Within PBEsol+U+D3, Al substituting for Zn (site 1 of 3) in MgZn5O6 (space group P2) (1 in 10) is found to have a theoretical widest band gap in the vicinity of the Fermi level of 1.163 eV and a theoretical HOMO-LUMO gap of 0.000 eV.
Within PBEsol, La4Y2O9 (space group P1) (remark: doubtful: it relaxed to a cell whose proportions differ from the given one's by over 8%) is found to have a theoretical widest band gap in the vicinity of the Fermi level of 3.801 eV and a theoretical HOMO-LUMO gap of 3.801 eV.
A Ni atom occupying a Mn lattice site in Rb₂NaMnF₆ (space group I4/mmm) (1 in every 4 substituted) was studied in PBEsol (remark: doubtful: the moment doesn't fit the electron count, so bands are partly filled on this k-mesh), where its theoretical widest band gap in the vicinity of the Fermi level equals 0.413 eV and its theoretical HOMO-LUMO gap equals 0.000 eV.
Within HSE06, Ti substituting for V in LaVO4 (space group P21/c) (1 in 4) is found to have a theoretical widest band gap in the vicinity of the Fermi level of 2.898 eV, a theoretical HOMO-LUMO gap of 2.269 eV, a net magnetic moment of the simulation cell (spin only) of 1 Bohr magnetons and a highest spin magnetic moment among all atomic sites of 0.723 Bohr magnetons. Experimentally, undoped LaVO4 (monoclinic monazite, P21/c) has a band gap of 3.4 eV (powder, 300 K, diffuse reflectance).
Within r2SCAN+rVV10, Li substituting for Pb (site 3 of 4) in Pb8S6SeTe (space group P2/m) (1 in 16) is found to have a theoretical widest band gap in the vicinity of the Fermi level of 0.371 eV and a theoretical HOMO-LUMO gap of 0.000 eV.
Within HSE06, a Bi atom occupying a S lattice site in CuCNS (space group P6₃mc) (1 in every 8 substituted) (remark: doubtful: the moment doesn't fit the electron count, so bands are partly filled on this k-mesh) is found to have a theoretical widest band gap in the vicinity of the Fermi level of 1.624 eV, a theoretical HOMO-LUMO gap of 0.000 eV, a net magnetic moment of the simulation cell (spin only) of 0.802 Bohr magnetons and a highest spin magnetic moment among all atomic sites of 0.252 Bohr magnetons. Experiment gives undoped CuCNS (P63mc) a band gap of 3.6 eV.
Within PBEsol, a neutral I vacancy in Cs₂TeI₆ (space group Fm3̄m) (calculated in a cell of 36 atoms) (remark: doubtful) is found to have a theoretical widest band gap in the vicinity of the Fermi level of 0.503 eV. As measured, undoped Cs2TeI6 (Fm-3m) has an optical gap of 1.59 eV (UV-vis reflectance).
CdGeN₂ (space group I4̄2d) was studied in PBE0-1/3, where its theoretical widest band gap in the vicinity of the Fermi level equals 3.471 eV and its theoretical HOMO-LUMO gap equals 3.471 eV.
monoclinic Y₂O₃ was studied in r2SCAN50, where its theoretical widest band gap in the vicinity of the Fermi level equals 8.956 eV and its theoretical HOMO-LUMO gap equals 8.956 eV. Experimentally, Y2O3 (Ia-3) has a band gap of 5.6 eV (approximate value).
Within LDA, Ga2AlSb3 (space group Cmc21) is found to have a theoretical widest band gap in the vicinity of the Fermi level of 0.410 eV and a theoretical HOMO-LUMO gap of 0.410 eV.
A Cl atom occupying a Se lattice site (site 3 of 4) in SiSe₂ (space group P2₁/c) (1 in every 32 substituted) was studied in HSE06+D3 (remark: doubtful: the cell isn't fully relaxed), where its theoretical widest band gap in the vicinity of the Fermi level equals 1.703 eV, its theoretical HOMO-LUMO gap equals 1.703 eV, its net magnetic moment of the simulation cell (spin only) equals 1 Bohr magnetons and its highest spin magnetic moment among all atomic sites equals 0.246 Bohr magnetons. Experiment gives undoped SiSe2 (phase not stated) a band gap of 2.4 eV.
Within r2SCAN, neutral interstitial H in RbHS (space group Cmcm) (calculated in a cell of 24 atoms) is found to have a theoretical widest band gap in the vicinity of the Fermi level of 2.288 eV.